First-principles data

Within r2SCAN+DMFT at 600 K with a fixed double counting, tetragonal Fe₅LaP₃ (P4mm, No. 99) is found to have a magnetic ions' share of the states at the poorer edge of the gap by DMFT, taken as 0 if there is no gap or a wide band sets it of 0.00 %. Within r²SCAN, triclinic ordered Sr₁.₅Ca₁.₅TiGe₂O₉ (P1, No. 1) is found to have a net magnetic moment of 0.0 μB/atom. Within r²SCAN, trigonal ReLi₂I₆ (P3̄1m, No. 162) is found to have a net magnetic moment of 0.0 μB/atom. tetragonal HgLi₂SiTe₄ (I4̄2m, No. 121) was studied in r2SCAN+rVV10, where its net magnetic moment equals 0.0 μB/atom. Within r²SCAN, Y2Ir3In (R-3m) is found to have a shear modulus of 62 GPa and a Young's modulus of 166 GPa. hexagonal Sc₂FeCuO₅ (P6₃/mmc, No. 194) was studied in r2SCAN+U, where its calculated least direct gap equals 1.08 eV. orthorhombic CaSr₄Si₂ (Pmc2₁, No. 26) was studied in r²SCAN, where its density equals 3.01 g/cm³, its energy above competing phases equals 28 meV/atom, its cohesive energy equals 3.06 eV/atom and its states at Fermi level equals 0.13 per eV per atom. tobermorite (Ca₅Si₆O₁₇·5H₂O) (Cm, No. 8) was studied in r2SCAN+rVV10, where its density equals 2.63 g/cm³, its energy above competing phases equals 27 meV/atom and its cohesive energy equals 5.43 eV/atom. Measurements on Ca5Si6O17(H2O)5 (clinotobermorite, P1) find a density of 2.61 g/cm³ (X-ray density). Within r²SCAN, monoclinic Cu₄Mn₃Si (C2, No. 5) is found to have a volume of 13 Å³/atom. Si2BAs (P-42c) was studied in r²SCAN, where its net magnetic moment equals 0.0 μB/atom. Within r²SCAN, orthorhombic SrCO₃(1 1 0) surface (Cmcm, No. 63) is found to have a surface energy of 0.3 J/m2. monoclinic Cs₄CNI₃(2 0 1) surface (Cm, No. 8) was studied in r²SCAN, where its surface energy equals 0.1 J/m2. tetragonal Ni₄Mn₃Mg (P4/mmm, No. 123) was studied in r²SCAN, where its volume equals 13 Å³/atom. Within r2SCAN+rVV10, monoclinic Ga₂Se₂S (Cc, No. 9) is found to have a volume of 23 Å³/atom. tetragonal FeSc₄Si (I422, No. 97) was studied in r²SCAN, where its largest atomic moment equals 2.27 μB, its magnetisation equals 0.03 T, its size of the spin polarisation at Fermi level equals 38 % and its lead of parallel spins over the best other order equals 34 meV per magnetic atom. Within r²SCAN, monoclinic ordered Sr₁.₅Ca₀.₅H₃F (Pm, No. 6) is found to have a density of 3.33 g/cm³, an energy above competing phases of 22 meV/atom and a cohesive energy of 3.47 eV/atom. tetragonal AuTa₁₀ (I4/mmm, No. 139) was studied in r²SCAN, where its density equals 16.87 g/cm³, its cohesive energy equals 7.56 eV/atom and its states at Fermi level equals 1.014 per eV per atom. Within B3LYP, beta-TaON is found to have a calculated least direct gap of 3.79 eV, a calculated band gap with spin-orbit coupling of 3.55 eV, a density of 10.71 g/cm³ and an energy above competing phases of 31 meV/atom. In the lab, it shows a smallest direct gap of 2.67 eV (powder, optical) and a band gap of 2.4 eV (powder, metal-loaded photocatalyst). Within r2SCAN+U, monoclinic CoSrO₂F (P2₁/m, No. 11) is found to have a density of 4.54 g/cm³ and an energy above competing phases of 72 meV/atom. Within r²SCAN, rhombohedral Rh₄Mn₃Ge (R3̄m, No. 166) is found to have a density of 9.65 g/cm³, an energy above competing phases of 193 meV/atom, a cohesive energy of 4.77 eV/atom and a states at Fermi level of 0.63 per eV per atom. orthorhombic TiGe₂N₄ (Imma, No. 74) was studied in r²SCAN, where its shear modulus equals 153 GPa and its Young's modulus equals 379 GPa. C16H8N4Se (P21) was studied in HSE06, where its calculated band gap equals 0.8 eV. tetragonal Ba₂K₂OTe₂ (I4/mmm, No. 139) was studied in a fit to the RPA's screening (on r2SCAN's bands), where its inverse range of the screening equals 1.13 Å⁻¹. Zr6Si (P4/nbm) was studied in r²SCAN, where its volume equals 22 Å³/atom. orthorhombic AgCaAs (Pnma, No. 62) was studied in r2SCAN+rVV10, where its volume equals 21 Å³/atom. Experimentally, AgCaAs (P-62m) has a volume of 21.32 Å³/atom (diffraction). Within r²SCAN, tetragonal WNbB₂(1 1 2) surface (I4₁md, No. 109) is found to have a surface energy of 2.9 J/m2. Within r2SCAN+rVV10, tetragonal BeZnO₂ (P4₂/mmc, No. 131) is found to have a density of 4.19 g/cm³ and a cohesive energy of 4.64 eV/atom. Within r2SCAN+rVV10, cubic CoMgSb₆ (Pn3̄, No. 201) is found to have a density of 6.35 g/cm³, an energy above competing phases of 159 meV/atom, a cohesive energy of 2.97 eV/atom and a states at Fermi level of 0.33 per eV per atom. Within r2SCAN+rVV10, trigonal BeMgTe₂ (P3, No. 143) is found to have a density of 4.33 g/cm³, an energy above competing phases of 44 meV/atom and a cohesive energy of 3.38 eV/atom. Ni2FeO2(BO3) (Cmcm) was studied in r2SCAN+U, where its formation energy equals -1.8 eV/atom. Within r²SCAN, TiIr3 (R-3m) is found to have a formation energy of -0.3 eV/atom. tetragonal TaTiAlN₄ (P4₁22, No. 91) was studied in r²SCAN, where its volume equals 11 Å³/atom.